DFT results

Ca7In2O10 (space group No. 2), ion: Cu, by: interstitial, directions: 1 by a search for hops corrected in HSE06 (with a learned potential, which alone relaxed some or all structures) → copper interstitial migration energy along the most favorable pathway (HSE06) 4.05 eV
CaYAlO4 (calcium yttrium aluminate) (space group No. 62) by hybrid DFT (HSE06) → theoretical minimum direct energy gap 5.90 eV
BInO4Zn (space group No. 62) by a hybrid's calculation of manganese's light (HSE06 ΔSCF on r2SCAN+U's structure, scaled to measurement) → photon energy of Mn(II) emission 1.79 eV
CaIrSn2 (space group No. 63) by rev-vdW-DF2 → mass density 7.92 g cm⁻³, energy relative to competing phases 111 meV per atom, DOS at the Fermi level 0.52 per eV per atom
Au2B4NbTi2 (space group No. 166), no spin by DFT (r2SCAN) → cell volume per atom 11.8 Å3/atom
Ca4O9V2 (space group No. 11) by r2SCAN+U → mass density 2.72 g cm⁻³, energy relative to competing phases 48 meV per atom
Al5LiSb4Te2 (space group No. 8) by r2SCAN+rVV10 → G-modulus 25 GPa, Young's modulus E 63 GPa
Ge2La5Te2 (space group No. 64), neutral Te-site vacancy by r2SCAN+rVV10 → change in net spin moment caused by a single vacancy 0.00 Bohr magnetons
Li24CuZn7P4 (space group P3m1) by DFT (r2SCAN) → cell volume per atom 13.8 Å3/atom
Al7BGeO28Ti7 (space group No. 1), no spin by hybrid DFT (HSE06) → theoretical band gap E_g 5.20 eV
Hg3Te2Se (space group Imm2) by r2SCAN+rVV10 → mass density 7.91 g cm⁻³, energy relative to competing phases 14 meV per atom, cohesive energy E_c 1.83 eV atom⁻¹, DOS at the Fermi level 0.01 per eV per atom
Pd7Sc2Nb12Mo8Se8S32 (space group R3m), (0001) surface by BEEF-vdW, on RPBE's structures → BEEF-vdW oxygen adsorption energy E_ads 1.76 eV